weissbergite (TlSbS2) in No. 2, tellurium incorporated on the sulfur sublattice (site 4 of 4), 1 of 16 replaced / N12 / theoretical widest band gap in the vicinity of the Fermi level: 1.009 eV / theoretical E_gap (HOMO-LUMO): 1.009 eV [measured: undoped TlSbS2 (P-1): band gap = 1.54 eV (300 K, indirect, electroabsorption)]
tetragonal Nb2Co2GaBi in No. 122, neutral niobium vacancy, supercell size: 24 atoms / optB88-vdW / theoretical widest band gap in the vicinity of the Fermi level: 0.387 eV / theoretical E_gap (HOMO-LUMO): 0.000 eV
rhombohedral GaAl5PAs5 in No. 146, neutral arsenic vacancy (site 1 of 3), supercell size: 24 atoms / DD-RSH-CAM (remark: doubtful) / theoretical widest band gap in the vicinity of the Fermi level: 0.682 eV / net spin magnetization integrated over the cell: 1 μ_B
SnBiSbTe4, two-dimensional structure / MS1 / theoretical widest band gap in the vicinity of the Fermi level: 0.677 eV / theoretical E_gap (HOMO-LUMO): 0.677 eV
rhombohedral RbAcIn2Br6 in No. 146, magnesium incorporated on the indium sublattice (site 1 of 2), 1 of 6 replaced / HSE06 hybrid DFT / theoretical widest band gap in the vicinity of the Fermi level: 2.091 eV / theoretical E_gap (HOMO-LUMO): 1.067 eV / net spin magnetization integrated over the cell: 1 μ_B / max. atomic spin moment ms: 0.179 μ_B
hexagonal La3CuGeS7 in No. 173, chlorine incorporated on the sulfur sublattice (site 2 of 3), 1 of 14 replaced / r2SCAN+D3(BJ)-ATM / theoretical widest band gap in the vicinity of the Fermi level: 1.783 eV / theoretical E_gap (HOMO-LUMO): 0.000 eV [measured: undoped La3CuGeS7 (hexagonal, P63): band gap = 2.57 eV (approximate)]
hexagonal Cs2Ni3S4 in No. 194 / DFT-LDA / theoretical widest band gap in the vicinity of the Fermi level: 0.708 eV / theoretical E_gap (HOMO-LUMO): 0.708 eV
trigonal Hf2SnS3Se3 in No. 156, neutral sulfur vacancy (site 2 of 3), supercell size: 63 atoms / SCAN+rVV10 / theoretical widest band gap in the vicinity of the Fermi level: 0.549 eV / theoretical E_gap (HOMO-LUMO): 0.549 eV
monoclinic Mn2SCl2 in No. 12 / HSE06 hybrid DFT / theoretical widest band gap in the vicinity of the Fermi level: 3.853 eV / theoretical E_gap (HOMO-LUMO): 3.853 eV / max. atomic spin moment ms: 4.507 μ_B
tetragonal Rb2PtBr2I4 in No. 139, sulfur incorporated on the bromine sublattice, 1 of 8 replaced / MN15 (remark: doubtful: the cell's symmetry or starting geometry may have kept it from a lower structure) / theoretical widest band gap in the vicinity of the Fermi level: 2.650 eV / theoretical E_gap (HOMO-LUMO): 2.650 eV
wolframite-type NiMoO4 / SCAN0 (remark: not the ground state) / theoretical widest band gap in the vicinity of the Fermi level: 4.165 eV / theoretical E_gap (HOMO-LUMO): 4.165 eV / max. atomic spin moment ms: 1.765 μ_B [measured: band gap = 1.7 eV (polycrystal, 295 K, optical reflectance edge); NiMoO4 (C2/m): ordered moment = 1.45 μB (for Ni, 1.5 K, neutron powder diffraction)]
triclinic SrHgAs2O7 in No. 2 / HISS / theoretical widest band gap in the vicinity of the Fermi level: 4.161 eV / theoretical E_gap (HOMO-LUMO): 4.161 eV
RbBeCl3 in C2/m / HISS / theoretical widest band gap in the vicinity of the Fermi level: 7.681 eV / theoretical E_gap (HOMO-LUMO): 7.681 eV
monoclinic WMo3Se5Te3 in No. 6, neutral selenium vacancy (site 3 of 5), supercell size: 24 atoms / HSE03 / theoretical widest band gap in the vicinity of the Fermi level: 0.416 eV / theoretical E_gap (HOMO-LUMO): 0.416 eV
rhombohedral CdPbO3 in No. 148, fluorine incorporated on the oxygen sublattice, 1 of 18 replaced / HSE06 hybrid DFT / theoretical widest band gap in the vicinity of the Fermi level: 0.643 eV / theoretical E_gap (HOMO-LUMO): 0.000 eV
AgAlS2 in P3m1, C substituting for S (4-fold site), 1 in 18 / DD-r2SCANH / theoretical widest band gap in the vicinity of the Fermi level: 1.142 eV / theoretical E_gap (HOMO-LUMO): 0.000 eV / net spin magnetization integrated over the cell: 2 μ_B / max. atomic spin moment ms: 0.534 μ_B [measured: undoped AgAlS2 (I-42d): band gap = 3.19 eV (single crystal, 300 K, thermoreflectance)]